DFT results

## monoclinic ordered Ge0.25Si0.75 (#5), -4.5% biaxial strain in the (001) plane
MACE-MPA-0 (machine-learned potential) results
remark: without LO-TO splitting
highest optical phonon frequency at Γ: 458 cm^-1
measured: Ge0.25Si0.75 (diamond-type random alloy, Fd-3m): highest zone-centre phonon = 502 cm⁻¹ (film, 300 K, Raman scattering)

## orthorhombic InB3N2As2 (#25)
rVV10 results
remark: without LO-TO splitting
highest optical phonon frequency at Γ: 1473 cm^-1

## Mg2SnGeO6 (R3)
SevenNet-l3i5 (machine-learned potential) results
remark: without LO-TO splitting
highest optical phonon frequency at Γ: 637 cm^-1

## orthorhombic hafnium(IV) silicate (HfSiO4) (#65), +0.75% uniaxial strain along [001]
PET-OMat-S (machine-learned potential) results
remark: without LO-TO splitting
highest optical phonon frequency at Γ: 830 cm^-1
measured: unstrained HfSiO4 (I41/amd): highest zone-centre phonon = 1018 cm⁻¹ (Raman spectroscopy)

## orthorhombic CsNa5S6 (#38)
PET-MAD-S 1.6 (machine-learned potential) results
remark: without LO-TO splitting
highest optical phonon frequency at Γ: 483 cm^-1

## NbCoTe2, 2D slab, -1% biaxial strain in its plane
GGA-PBEsol results
remark: without LO-TO splitting
highest optical phonon frequency at Γ: 305 cm^-1

## monoclinic AsAl2BN4 (#6)
PET-OMat-S (machine-learned potential) results
remark: without LO-TO splitting
highest optical phonon frequency at Γ: 1004 cm^-1

## trigonal ordered In0.5Al0.5N (#156), at 6 GPa
GGA-PBEsol results
remark: without LO-TO splitting
highest optical phonon frequency at Γ: 743 cm^-1

## trigonal Cd6S5Se (#156)
MACE-MPA-0 (machine-learned potential) results
remark: without LO-TO splitting
highest optical phonon frequency at Γ: 272 cm^-1

## Al2PdAu (Fm-3m)
LDA results
remark: without LO-TO splitting
highest optical phonon frequency at Γ: 267 cm^-1

## hexagonal indium(II) telluride (InTe) (#194), -2.4% biaxial strain in the (0001) plane
PBE+D3(BJ) results
remark: without LO-TO splitting
highest optical phonon frequency at Γ: 210 cm^-1

## wurtzite CdSe (P63mc), +0.8% biaxial strain in the (11-20) plane
PBE+D3(BJ) results
remark: without LO-TO splitting
highest optical phonon frequency at Γ: 183 cm^-1

## trigonal Nb2CN (#164), -1% biaxial strain in the (0001) plane
PET-OMat-S (machine-learned potential) results
remark: without LO-TO splitting
highest optical phonon frequency at Γ: 694 cm^-1

## rutile GeO2 (P42/mnm), +2.25% biaxial strain in the (110) plane, other dimensions held
rigid-ion Morse (force field) results
remark: without LO-TO splitting
highest optical phonon frequency at Γ: 921 cm^-1
measured: unstrained GeO2 (rutile, P42/mnm): highest zone-centre phonon = 870 cm⁻¹ (single crystal, nonpolarized backscattering Raman)

## hexagonal Ag3Cl2Br (#187)
GGA-PBE results
remark: without LO-TO splitting
highest optical phonon frequency at Γ: 190 cm^-1

## rhombohedral silver bismuth diselenide, +1.2% uniaxial strain along [11-20]
MACE-MPA-0 (machine-learned potential) results
remark: without LO-TO splitting
highest optical phonon frequency at Γ: 148 cm^-1